DFT results

1. Y2CF2 (P-3m1, trigonal): r²SCAN atomic volume 15 Å³/atom
2. TaTi3Mo2 intermetallic (P4/mmm, tetragonal): HSE atomic volume 17 Å³/atom
3. Mg2TeCl2 (C2/m): MACE-MPA-0+D3(BJ) (machine-learned potential) atomic volume 24 Å³/atom
4. magnesium cadmium zinc selenide (MgCd3Zn2Se6) (Cm, monoclinic): HSE atomic volume 27 Å³/atom
5. NbVGe2Sb2 (P4mm, tetragonal): PET-OMat-S (machine-learned potential) atomic volume 18 Å³/atom
6. TaMo3Rh2Co2 intermetallic (Fmm2, orthorhombic): PET-OMat-S (machine-learned potential) atomic volume 14 Å³/atom
7. yttrium orthoarsenate (P6222, hexagonal): HSE atomic volume 23 Å³/atom [experimental value: YAsO4 (I41/amd): volume = 12.40 Å³/atom (diffraction)]
8. MgCd3TeSe3 (R3m, rhombohedral): MACE-MPA-0+D3(BJ) (machine-learned potential) atomic volume 30 Å³/atom
9. YInGa2Al2N6 (C2, monoclinic): LDA atomic volume 12 Å³/atom
10. magnesium indium nitride (Mg2InN) (R-3m, rhombohedral): r²SCAN atomic volume 17 Å³/atom
11. Sn3Ge5Se8 (Cm): r²SCAN+rVV10 atomic volume 25 Å³/atom
12. CmCl3 (P63/m, hexagonal): GGA-PBEsol atomic volume 24 Å³/atom
13. HfPdNi intermetallic (I4mm, tetragonal): r²SCAN atomic volume 15 Å³/atom
14. potassium lithium silver selenide (K2LiAgSe2) (P-4m2, tetragonal): vdW-DF2 atomic volume 28 Å³/atom
15. InAlBSb3 (Cm, monoclinic): r²SCAN+D3(BJ) atomic volume 27 Å³/atom
16. InGa2As2Sb (P1): HSEsol atomic volume 26 Å³/atom
17. ordered Tl2S0.5Se0.5 (C2/m, monoclinic): PET-OMat-S (machine-learned potential) atomic volume 35 Å³/atom
18. Fe6Co2Pt intermetallic (Immm, orthorhombic): EAM (force field) atomic volume 11 Å³/atom
19. tantalum tungsten nitride (TaWN2) (P3m1, trigonal): r²SCAN atomic volume 12 Å³/atom
20. ordered CdS0.5Se0.5 (I-42d, tetragonal): vdW-DF3-opt2 atomic volume 27 Å³/atom
21. Ba4SnPbBi5 intermetallic (Pm, monoclinic): LDA atomic volume 36 Å³/atom
22. tin hafnium fluoride (Sn2HfF8) (C2/m, monoclinic): rVV10 atomic volume 17 Å³/atom
23. ordered Pb4Se2.5S0.5 (C2/m, monoclinic): SevenNet-l3i5 (machine-learned potential) atomic volume 31 Å³/atom
24. Au4Ag3CdIn intermetallic (Cm, monoclinic): GGA-PBEsol atomic volume 18 Å³/atom
25. Hf3CP (Cmcm, orthorhombic): GGA-PBEsol atomic volume 16 Å³/atom
26. SrWO4 (Cmc21): r²SCAN atomic volume 13 Å³/atom
27. diantimony triselenide (P21/c, monoclinic): PET-OMAD-S+D3(BJ) (machine-learned potential) (remark: doubtful) atomic volume 24 Å³/atom [experimental value: Sb2Se3 (Pnma): volume = 26.92 Å³/atom (diffraction)]
28. CdAl4Sb2As2Se (Pm, monoclinic): TM atomic volume 26 Å³/atom
29. Mg2AlGa3S4Se4 (P1): PET-OMAD-S (machine-learned potential) atomic volume 23 Å³/atom
30. Mn3Fe6Co2Ni4 intermetallic (P-1, triclinic): MEAM (force field) atomic volume 12 Å³/atom
31. hafnium copper phosphide (Hf4CuP) (P4/mcc, tetragonal): MACE-MPA-0 (machine-learned potential) atomic volume 18 Å³/atom
32. D019 MoIr3: OFR2 atomic volume 14 Å³/atom [experimental value: volume = 14.29 Å³/atom (diffraction)]